Computed values

| formula | space group | method | volume [Å^3/atom] | experiment |
|---|---|---|---|---|
| Zn3Mn2FeSn6N12 | I-4 | DFT-r2SCAN | 13.7 | - |
| Ta5ZnGe2 | I4/mcm | DFT-r2SCAN | 16.5 | - |
| Ag2InBO4 | I-4 | DFT-r2SCAN | 12.4 | - |
| NaAg7Ta8O24 | Pm | DFT-r2SCAN | 12.1 | - |
| Pt2Ga2O7 | C2/m | DFT-r2SCAN | 13.3 | - |
| RhTa5O10F8 | P-1 | r2SCAN+rVV10 | 13.5 | - |
| La5Rh3 | I-4 | DFT-r2SCAN | 28.5 | - |
| MgHgSn2As4 | I-4 | r2SCAN+rVV10 | 27.7 | - |
| Li5Zr5Os4AlSn5 | I-4 | r2SCANh | 17.2 | - |
| Co20Os2ZnB6 | Fm-3m | revTPSS | 9.5 | - |
| VBO4 | P-43n | DFT-r2SCAN | 17.6 | - |
| FeAlF5 | Cmcm | r2SCAN+U | 11.7 | FeAlF5 (Immm): volume 11.71 Å³/atom (diffraction) |
| Ga | R-3m | DFT-r2SCAN | 18.5 | Ga (Cmcm): volume 18.68 Å³/atom (257 K, diffraction) |
| Li2CuTiO4 | C2/m | r2SCAN+U | 9.8 | - |
| Na6Be3(BO3)4 | R3c | DFT-r2SCAN | 11.5 | - |
| PaTcGe | Pnma | DFT-r2SCAN | 19.2 | - |